1. Al₂TiN₃ (Cmmm), constrained to the Sc₂TiN₃ lattice: WC mean density of states in a window of roughly ±0.4 eV centred on EF 0.272 states/eV per atom
2. Li₄RhO₄ (I4/m): GGA-PBEsol elastic tensor component C44 28.80 GPa, maximum spin magnetic moment on a single atom 1.477 Bohr magnetons, Poisson's ratio (Voigt–Reuss–Hill average) 0.342, polycrystalline P-wave velocity 5.125 km/s, polycrystalline shear wave velocity 2.512 km/s, θD from the mean sound velocity 386.4 K
3. D022 VPt₃ (I4/mmm): AM05 (remark: doubtful: it includes the strain energy of another functional's geometry) enthalpy of formation -0.46 eV per atom; vs expt.: formation enthalpy -110 kJ/mol (direct synthesis calorimetry at 1473 K)
4. In₂GaAs₃ (P4̄m2): r2SCAN0 calculated minimum direct energy gap 1.371 eV
5. Ga₂Sb₂NP₃ (P3m1): WC (remark: doubtful: it includes the strain energy of another functional's geometry) enthalpy of formation 0.11 eV per atom
6. SiZr2N (Immm): AM05 mean density of states in a window of roughly ±0.2 eV centred on EF 0.557 states/eV per atom, mean carrier speed at the Fermi energy 3.544 10⁵ m/s
7. Li₂SnF₆ (P312): MS-B86bl V/N 12.4 Å3/atom
8. GdAgOSe (P4/nmm): r²SCAN elastic tensor component C33 104.9 GPa, elastic tensor component C44 29.05 GPa, maximum spin magnetic moment on a single atom 6.753 Bohr magnetons, Poisson's ratio (Voigt–Reuss–Hill average) 0.296, polycrystalline P-wave velocity 4.069 km/s, polycrystalline shear wave velocity 2.190 km/s
9. Zr₂Nb₂B₃ (C2/m), constrained to the Zr₂Nb₂C₃ lattice: HISS mean density of states in a window of roughly ±0.2 eV centred on EF 0.325 states/eV per atom
10. MgCdZn₄Se₆ (P3m1): GGA-PBEsol conduction-band effective mass 0.09 mₑ
11. post-perovskite Al₂O₃: HSE06+BSE refractive index at λ = 589 nm from the Bethe–Salpeter equation 1.849; vs expt.: Al2O3 (phase not stated): refractive index 1.7
12. CaPb₂Te₃ (Immm), +1% [010] uniaxial strain: PET-OMat-S (machine-learned potential) energy relative to the unstrained structure 0.962 meV atom⁻¹, stress along the uniaxial loading direction (positive for tension) 0.866 GPa
13. K3SbO4 (P-43n), -4.5% biaxial strain in the (001) plane, other dimensions held: HSE calculated band gap Eg 4.59 eV
14. calcite-type InBO₃, uniaxial [11̄00] strain of +2%, laterally clamped: GLLB-SC conduction-band effective mass 0.45 mₑ
15. YCoC (P4₂/mmc): HSE12s (remark: doubtful) V/N 16.1 Å3/atom
16. ordered GaCl₀.₅Br₂.₅ (Pm): PET-OMat-S+D3(BJ) (machine-learned potential) Voigt–Reuss–Hill shear modulus 5.08 GPa, E_VRH 12.21 GPa, Poisson's ratio (Voigt–Reuss–Hill average) 0.201
17. Cu₂BiScSe₄ (Amm2): GGA-PBEsol ΔE relative to the I4̄2m configuration -4.175 meV atom⁻¹
18. HfGe (P6₃/mmc): TPSS V/N 20.4 Å3/atom
19. TaV2MoO6 (R3), +0.8% biaxial strain in the (0001) plane: r²SCAN strain component in the direction normal to (0001) -0.916 %
20. MnNi₇ (Fm3̄m): GGA-PBEsol a-axis lattice constant 6.978 Å, calculated density 9.105 g/cm³, ⟨dNN⟩ 2.467 Å, smallest first-neighbour distance of manganese 2.467 Å, maximum distance from Mn to its first-shell neighbors 2.467 Å
21. Nb₄Sn₃ (I4/mmm): r²SCAN V/N 19.6 Å3/atom
22. Pt₃Ag₂Cu₂ (C2/m): EAM (force field) bulk modulus K 192 GPa
23. TaSiCSn (Pmm2), constrained to the PbSiCSn lattice: GGA-PBEsol (remark: doubtful) mean density of states in a window of roughly ±0.2 eV centred on EF 0.848 states/eV per atom
24. CsLaIn₂Cl₆ (R3): AM05 enthalpy of formation -1.74 eV per atom
25. CaLaY₂Te₄ (Imma), Imma ordered phase, 62% dissimilar pairs: TM mean density of states in a window of roughly ±0.4 eV centred on EF 0.525 states/eV per atom, ΔE relative to the P2/m configuration 19.90 meV atom⁻¹
26. U₂Zr (P6/mmm): OFR2 enthalpy of formation 0.13 eV per atom
27. CS2 (Pbcn), at 1.5 GPa: DFT-LDA V/N 20.1 Å3/atom
28. YNi₃Al₂ (Cmmm): PET-OMat-S (machine-learned potential) Voigt–Reuss–Hill shear modulus 64.26 GPa, E_VRH 164.0 GPa, Poisson's ratio (Voigt–Reuss–Hill average) 0.276, polycrystalline P-wave velocity 5.930 km/s, polycrystalline shear wave velocity 3.298 km/s, θD from the mean sound velocity 444.0 K
29. ordered PdIrSi₀.₇₅Ge₀.₂₅ (I4mm): GGA-PBEsol V/N 14.8 Å3/atom
30. Fe₁₀CoPd (C2/m), uniaxial [010] strain of +2%, laterally clamped: GGA-PBEsol calculated band gap Eg 0.00 eV
31. Mg₂CdSn₃O₆ (Cm), shear strain of +2.25% between the [100] and [010] directions: r2SCAN+D3(BJ) energy relative to the unstrained structure 0.220 meV atom⁻¹, τ_shear 0.183 GPa
32. C₁₄H₁₂F₁₂I₂N₂ (P1̄), at 2 gigapascals: DFT-LDA conduction-band effective mass 1.29 mₑ